DFT results

Q: What does DFT-LDA give for Mn5Fe (Cmmm, #65)?
A: The electronic density of states near the Fermi level (within about 0.2 eV) is 1.806 states/eV per atom, the spin polarization around the Fermi energy is -10.98 % and the highest spin magnetic moment among all atomic sites is 3.396 μ_B.

Task: estimate the GGA-PBEsol result for V4WC4N (R-3m, #166).
Answer: electronic density of states near the Fermi level (within about 0.2 eV) 0.500 states/eV per atom, polycrystalline shear modulus in the Voigt-Reuss-Hill approximation 208.4 GPa, Young's modulus (Voigt–Reuss–Hill average) 518.4 GPa, c11 622.9 GPa, c12 174.7 GPa and c13 216.4 GPa

Q: What does r²SCAN give for Hg8Ge (I4/mmm)?
A: The electronic density of states near the Fermi level (within about 0.2 eV) is 0.397 states/eV per atom.

Q: What does PBEsol+SOC give for HfZn3Ga3 (R-3m, #166) (biaxially strained by -1.5% in the (0001) plane)?
A: The electronic density of states near the Fermi level (within about 0.2 eV) is 0.259 states/eV per atom.

Q: What does r2SCAN+SOC give for Sr4CaZn (P4/mmm, #123) (biaxially strained by -2.4% in the (001) plane)?
A: The electronic density of states near the Fermi level (within about 0.2 eV) is 1.145 states/eV per atom, the strain energy is 4.715 meV atom⁻¹ and the mean in-plane stress σ_∥ (positive = tensile) is -0.753 GPa.

Task: estimate the LDA (VWN) result for Ru3Ga (Fm-3m, #225) (at the lattice parameters of Co3Ga).
Answer: electronic density of states near the Fermi level (within about 0.2 eV) 1.044 states/eV per atom and ⟨v_F⟩ 2.310 10⁵ m/s

Task: estimate the GGA-PBEsol result for YTa4Mn5 (P4/mmm, #123) (at the lattice parameters of YHf4Mn5).
Answer: electronic density of states near the Fermi level (within about 0.2 eV) 0.853 states/eV per atom, spin polarization around the Fermi energy -52.03 % and highest spin magnetic moment among all atomic sites 0.593 μ_B

Q: What does v2-sregTM give for MnSnPb (Ima2)?
A: The electronic density of states near the Fermi level (within about 0.2 eV) is 0.574 states/eV per atom, the spin polarization around the Fermi energy is 1.85 % and the highest spin magnetic moment among all atomic sites is 2.799 μ_B.

Task: estimate the vdW-DF-cx result for La4Ir3Zn (Pmm2, #25) (+4.5% [100] uniaxial strain, lateral dimensions fixed).
Answer: electronic density of states near the Fermi level (within about 0.2 eV) 0.685 states/eV per atom

Task: estimate the TPSS result for Mg2Ir3Ga (R-3m) (on the lattice of Mg2Co3Ga).
Answer: electronic density of states near the Fermi level (within about 0.2 eV) 1.032 states/eV per atom

Task: estimate the GGA-PBEsol result for AgCuAu3Sn3 (P3m1, #156) ((10-10) in-plane biaxial strain of +3%, no out-of-plane cell relaxation).
Answer: electronic density of states near the Fermi level (within about 0.2 eV) 0.389 states/eV per atom and mean in-plane stress σ_∥ (positive = tensile) 5.241 GPa

Q: What does revTPSS give for NiRu7 (Fm-3m)?
A: The electronic density of states near the Fermi level (within about 0.2 eV) is 0.901 states/eV per atom.

Q: What does GAM give for Zr5Ni2Rh (P-4m2, #115)?
A: The electronic density of states near the Fermi level (within about 0.2 eV) is 1.026 states/eV per atom.

Task: estimate the HSE12s result for Hf4Si2CN (P-3m1, #164).
Answer: electronic density of states near the Fermi level (within about 0.2 eV) 0.293 states/eV per atom, polycrystalline shear modulus in the Voigt-Reuss-Hill approximation 116.1 GPa, Young's modulus (Voigt–Reuss–Hill average) 287.9 GPa, c11 301.0 GPa, c12 104.6 GPa and c13 129.0 GPa

Task: estimate the WC result for simple cubic barium bismuthate (pressurized to 2 GPa).
Answer: electronic density of states near the Fermi level (within about 0.2 eV) 0.165 states/eV per atom

Q: What does DFT-LDA give for CaFe2Si2 (I4/mmm, #139) (-3% [001] uniaxial strain, lateral dimensions fixed)?
A: The electronic density of states near the Fermi level (within about 0.2 eV) is 0.773 states/eV per atom and the highest spin magnetic moment among all atomic sites is 0.000 μ_B.

Q: What does HSE give for BaAuZn2Ge (I4mm, #107)?
A: The electronic density of states near the Fermi level (within about 0.2 eV) is 0.302 states/eV per atom.

Task: estimate the GGA-PBEsol result for BaAgCuPb2 (P4/nmm, #129).
Answer: electronic density of states near the Fermi level (within about 0.2 eV) 0.499 states/eV per atom

Task: estimate the r2SCAN-L result for Hf2MnRh (P4/mmm).
Answer: electronic density of states near the Fermi level (within about 0.2 eV) 0.287 states/eV per atom

Q: What does N12 give for PdNiCuSb (Pmmm, #47)?
A: The electronic density of states near the Fermi level (within about 0.2 eV) is 0.672 states/eV per atom and the ⟨v_F⟩ is 4.621 10⁵ m/s.

Q: What does r²SCAN give for Pt4Cu2InGa (I4/mmm)?
A: The electronic density of states near the Fermi level (within about 0.2 eV) is 0.228 states/eV per atom.

Q: What does OFR2 give for LaAuAg (I4mm, #107)?
A: The electronic density of states near the Fermi level (within about 0.2 eV) is 0.513 states/eV per atom and the ⟨v_F⟩ is 6.003 10⁵ m/s.

Q: What does HISS give for Ta8Pb (I4/mmm, #139)?
A: The electronic density of states near the Fermi level (within about 0.2 eV) is 0.740 states/eV per atom.

Q: What does WC give for La4O3 (I4/mmm, #139)?
A: The electronic density of states near the Fermi level (within about 0.2 eV) is 0.716 states/eV per atom.

Q: What does r2SCAN-L give for SnTiSe3Te (Cm, #8)?
A: The electronic density of states near the Fermi level (within about 0.2 eV) is 0.197 states/eV per atom.

Task: estimate the HSE result for La5TiSe4 (I4/m, #87).
Answer: electronic density of states near the Fermi level (within about 0.2 eV) 0.450 states/eV per atom, spin polarization around the Fermi energy -13.17 % and highest spin magnetic moment among all atomic sites 2.537 μ_B

Q: What does rSCAN give for FeAu (R-3m, #166)?
A: The electronic density of states near the Fermi level (within about 0.2 eV) is 0.768 states/eV per atom, the spin polarization around the Fermi energy is -65.54 % and the highest spin magnetic moment among all atomic sites is 3.103 μ_B.
Experiment gives FeAu (P4/mmm) an ordered moment of 2.5 μB (film, for Fe).

Q: What does DFT-LDA give for TaWMoS6 (Cm, #8)?
A: The electronic density of states near the Fermi level (within about 0.2 eV) is 0.309 states/eV per atom.

Task: estimate the r2SCAN+SOC result for ZrAgZn (P-62m, #189) (+3.6% shear deformation between [0001] and [1-100]).
Answer: electronic density of states near the Fermi level (within about 0.2 eV) 0.750 states/eV per atom, strain energy 3.431 meV atom⁻¹ and shear stress τ 1.680 GPa

Q: What does r2SCAN+SOC give for Fe4Pt3Pd (Pmmm, #47)?
A: The electronic density of states near the Fermi level (within about 0.2 eV) is 0.622 states/eV per atom, the highest spin magnetic moment among all atomic sites is 3.243 μ_B and the max. abs. orbital moment on a single atom is 0.074 μ_B.

Q: What does GGA-PBEsol give for Sc4CoCu2Ga (R-3m, #166) ((10-10) in-plane biaxial strain of +2.4%, no out-of-plane cell relaxation)?
A: The electronic density of states near the Fermi level (within about 0.2 eV) is 0.641 states/eV per atom, the strain energy is 13.18 meV atom⁻¹ and the mean in-plane stress σ_∥ (positive = tensile) is 5.048 GPa.

Task: estimate the HSE result for SrCaFePbO6 (F-43m, #216).
Answer: electronic density of states near the Fermi level (within about 0.2 eV) 0.088 states/eV per atom, spin polarization around the Fermi energy 100 % and highest spin magnetic moment among all atomic sites 3.689 μ_B